DFT results

At the optB86b-vdW level, SnGeS$_2$ [Pmn2$_1$, #31] shows a density ρ of 4.71 g/cm3 and a signed distance to the hull of all other phases (positive above) of 8 meV per atom.

According to DFT (r2SCAN), NbIrSb [F-43m, #216] has an E$_f$ of -0.43 eV/atom.

According to r2SCAN+rVV10, YSeBr [Pmmn, #59] has a density ρ of 4.48 g/cm3, a signed distance to the hull of all other phases (positive above) of -9 meV per atom and a cohesive energy of 5.02 eV/atom.

According to DFT (r2SCAN), RbBO$_2$ [Fd-3m, #227] (remark: without LO-TO splitting) has a highest-frequency Γ mode without LO–TO splitting of 985 cm⁻¹.

According to hybrid DFT (HSE06), Ca$_3$PbS$_4$ [Pmmm, #47] has a magnetic moment per atom of 0.00 μB per atom.

At the PBEsol, with the gap widened to HSE06's level, NaTaSe2 [P63/mmc] (carriers: electrons) shows a high-frequency dielectric constant with the band gap corrected to the HSE06 value of 10.6 and a static relative permittivity ε$_r$ with the bandgap opened to match HSE06 of 12.3.

According to r2SCAN+rVV10, KCuS [Pnma, #62] (remark: without LO-TO splitting) has a highest-frequency Γ mode without LO–TO splitting of 425 cm⁻¹.

At the r2SCAN+rVV10 level, InP shows a mean atomic volume of 25.5 Å3/atom. When InP (F-43m) is measured, the volume is 25.41 Å³/atom (diffraction).

According to DFT (r2SCAN), Cs$_4$Sn$_2$Bi$_3$As [Cm, #8] has a mean atomic volume of 48.1 Å3/atom.

At the DFT (r2SCAN) level, PdCu$_2$H$_2$ [I4/mmm, #139] shows an E$_f$ of 0.07 eV/atom.

According to hybrid DFT (HSE06), CaHI [P4/nmm, #129] has a calculated direct band gap of 4.50 eV.

At the DFT (r2SCAN) level, Hf3Mo3GeAs2 [P-62m] shows a magnetic moment per atom of 0.00 μB per atom.

According to DFT (r2SCAN), 2H-MoTe$_2$ has a calculated direct band gap of 1.06 eV. In the lab, MoTe2 (P63/mmc) shows a smallest direct gap of 1.03 eV (room-temperature photoluminescence).

According to DD-r2SCANH with spin-orbit coupling, CaHgB$_4$O$_8$ [P-1, #2] has an E$_g$^dir − E$_g$ (DD-r2SCANH) of 0.15 eV.

According to DFT (r2SCAN), K$_3$VO$_4$ [I-42m, #121] has a hydrostatic piezoelectric strain constant of 0.0 pC/N, a largest shear piezoelectric strain constant of 60.5 pC/N and a largest squared coupling factor of the thickness-shear mode of 28.0 %.

At the r2SCAN+rVV10 level, RaRuCl$_6$ [R-3m, #166] shows a mean atomic volume of 25.8 Å3/atom.